Computed values

formula	symmetry	case	method	remark	result	measured
SiGe	P3m1	neutral Ge-on-Si antisite (site 2 of 4), 32-atom cell	MS2	-	calculated width of the largest electronic gap close to EF 0.558 eV; calculated E_LUMO − E_HOMO 0.558 eV	Si0.5Ge0.5 (alloy, amorphous): optical gap 1.45 eV (film, hydrogenated a-Si,Ge:H, about 50 at.% Ge, glow discharge, Tauc plot)
BiSbTe3	-	Si substituting for Bi in a sheet, 25% Si	hybrid DFT (HSE06)	-	calculated width of the largest electronic gap close to EF 0.609 eV; calculated E_LUMO − E_HOMO 0.000 eV	-
ZnZrI₆	R3, rhombohedral	neutral I interstitial, 32-site supercell	HSE06@PBE	doubtful	calculated width of the largest electronic gap close to EF 0.990 eV	-
lithium orthothioborate	Pnma, orthorhombic	Be atom occupying a B lattice site, 1 of 4 replaced	hybrid DFT (HSE06)	-	calculated width of the largest electronic gap close to EF 3.337 eV; calculated E_LUMO − E_HOMO 0.035 eV; total spin magnetic moment of the cell 1 μB; largest atomic spin magnetic moment 0.192 μB	-
GeSi₅N₈	Pm, monoclinic	C atom occupying a N lattice site (site 5 of 8), 12.5% C-doped	HSE06@PBE	-	calculated width of the largest electronic gap close to EF 2.526 eV; calculated E_LUMO − E_HOMO 1.510 eV; total spin magnetic moment of the cell 1 μB; largest atomic spin magnetic moment 0.223 μB	-
Ge₄Si	P1̄, triclinic	-	GFN1-xTB (tight binding)	-	calculated width of the largest electronic gap close to EF 0.283 eV; calculated E_LUMO − E_HOMO 0.283 eV	Ge0.8Si0.2 (alloy, Fd-3m): band gap 0.86 eV (single crystal)
InGaO3	R3c	neutral In vacancy, 40-atom cell	DFT (PBEsol)	-	calculated width of the largest electronic gap close to EF 1.583 eV; calculated E_LUMO − E_HOMO 0.000 eV	undoped InGaO3 (β-Ga2O3 type, C2/m): band gap 3.3 eV (approximate)
In8Te2Se3S3	P3m1	-	hybrid DFT (HSE06)	-	calculated width of the largest electronic gap close to EF 0.862 eV; calculated E_LUMO − E_HOMO 0.862 eV	-
Ge₆S₃Se₂Te	P3m1, trigonal	-	DFT (PBE)	-	calculated width of the largest electronic gap close to EF 0.282 eV; calculated E_LUMO − E_HOMO 0.282 eV	-
SnSi₄Ge₅	Cm, monoclinic	Al atom occupying a Si lattice site (site 1 of 4), 1 of 12 replaced	LAK	-	calculated width of the largest electronic gap close to EF 0.795 eV; calculated E_LUMO − E_HOMO 0.000 eV	-
LiInSnO₄	Pmc2₁, orthorhombic	neutral In monovacancy, 28-site supercell	LAK	-	calculated width of the largest electronic gap close to EF 1.405 eV; calculated E_LUMO − E_HOMO 0.000 eV	-
TaAsO5	Pnma	neutral O vacancy (site 1 of 4), 28-atom cell	HSE06@PBE	-	calculated width of the largest electronic gap close to EF 4.021 eV; calculated E_LUMO − E_HOMO 4.021 eV	-
GaAlN2	P-4m2	O substituting for N (next to 4 Al), 6.25% O	DFT (PBE)	-	calculated width of the largest electronic gap close to EF 2.514 eV; calculated E_LUMO − E_HOMO 0.000 eV	-
Sc₂InGaO₆	Cm, monoclinic	neutral O monovacancy (next to 2 Ga), 30-site supercell	PBE0+D3(BJ)-ATM	-	calculated width of the largest electronic gap close to EF 4.394 eV; calculated E_LUMO − E_HOMO 4.394 eV	-
Sb4SeTe5	-	sheet	DFT (PBE)	-	calculated width of the largest electronic gap close to EF 0.546 eV; calculated E_LUMO − E_HOMO 0.546 eV	-
Ga2AlPAs2	I-4m2	Zn substituting for Al, 1 in 5	rev-vdW-DF2	-	calculated width of the largest electronic gap close to EF 1.149 eV; calculated E_LUMO − E_HOMO 0.000 eV	-
Sc₃InN₄	C2/m, monoclinic	Al atom occupying an In lattice site, 1 of 6 replaced	rev-vdW-DF2	-	calculated width of the largest electronic gap close to EF 0.752 eV; calculated E_LUMO − E_HOMO 0.752 eV	-
matlockite-type CaFBr	-	-	HSE06@PBE	-	calculated width of the largest electronic gap close to EF 6.540 eV; calculated E_LUMO − E_HOMO 6.540 eV	-
In₂PAs	P3m1, trigonal	-	rSCAN	-	calculated width of the largest electronic gap close to EF 0.562 eV; calculated E_LUMO − E_HOMO 0.562 eV	-
Zr3Si3N8	R3	S substituting for N (next to 3 Zr), 6.25% S	PBEsol0	-	calculated width of the largest electronic gap close to EF 2.652 eV; calculated E_LUMO − E_HOMO 0.000 eV; total spin magnetic moment of the cell 1 μB; largest atomic spin magnetic moment 0.155 μB	-
sphalerite-type cadmium selenide	-	-	HSE06@PBE	-	calculated width of the largest electronic gap close to EF 1.460 eV; calculated E_LUMO − E_HOMO 1.460 eV	band gap 1.7 eV (sphalerite, 300 K, direct)
W2Mo2S7Se	Pm	-	r²SCAN+rVV10	-	calculated width of the largest electronic gap close to EF 0.859 eV; calculated E_LUMO − E_HOMO 0.859 eV	-
SiGe5N8	Cc	O substituting for N (site 6 of 8), 1 in 16	DFT (PBEsol)	-	calculated width of the largest electronic gap close to EF 2.199 eV; calculated E_LUMO − E_HOMO 0.000 eV	-
InGa2AlO6	Cm	-	DFT (r2SCAN)	-	calculated width of the largest electronic gap close to EF 2.730 eV; calculated E_LUMO − E_HOMO 2.730 eV	-
Th₂N₂Se	I4/mmm, tetragonal	neutral Se monovacancy, 25-site supercell	HSE06+D3(BJ)	-	calculated width of the largest electronic gap close to EF 1.685 eV; calculated E_LUMO − E_HOMO 0.891 eV	-
beta-silicon nitride	P6₃/m, hexagonal	neutral N monovacancy (site 1 of 2), 28-site supercell	WC	-	calculated width of the largest electronic gap close to EF 1.017 eV; calculated E_LUMO − E_HOMO 0.000 eV	undoped Si3N4 (amorphous): band gap 5.0 eV (stoichiometric)
GaAl₂AsSb₂	Pm, monoclinic	-	HSE06@PBE	-	calculated width of the largest electronic gap close to EF 0.981 eV; calculated E_LUMO − E_HOMO 0.981 eV	-
Mo₃WS₈	Imm2, orthorhombic	neutral S monovacancy (site 3 of 4), 24-site supercell	r²SCAN+D3(BJ)	-	calculated width of the largest electronic gap close to EF 0.336 eV; calculated E_LUMO − E_HOMO 0.336 eV	-
yttrium platinum antimonide	F4̄3m, cubic	Hf atom occupying an Y lattice site, 1 of 8 replaced	PW91	-	calculated width of the largest electronic gap close to EF 0.218 eV; calculated E_LUMO − E_HOMO 0.000 eV	undoped YPtSb (F-43m): band gap 0.16 eV (high-temperature resistivity)
Sb₂SeTe₂	-	neutral Sb monovacancy (next to 6 Te) in a sheet, 35-site supercell	DFT (r2SCAN)	-	calculated width of the largest electronic gap close to EF 1.060 eV; calculated E_LUMO − E_HOMO 0.000 eV	-
Ba2PbHfO6	Fm-3m	Ta substituting for Pb, 1 in 4	SCAN	-	calculated width of the largest electronic gap close to EF 2.341 eV; calculated E_LUMO − E_HOMO 0.000 eV	-
Mg₂Cd₃Te₅	Cm, monoclinic	-	DFT-LDA	-	calculated width of the largest electronic gap close to EF 0.909 eV; calculated E_LUMO − E_HOMO 0.909 eV	Cd0.6Mg0.4Te (alloy, F-43m): band gap 2.35 eV (film, 5 K)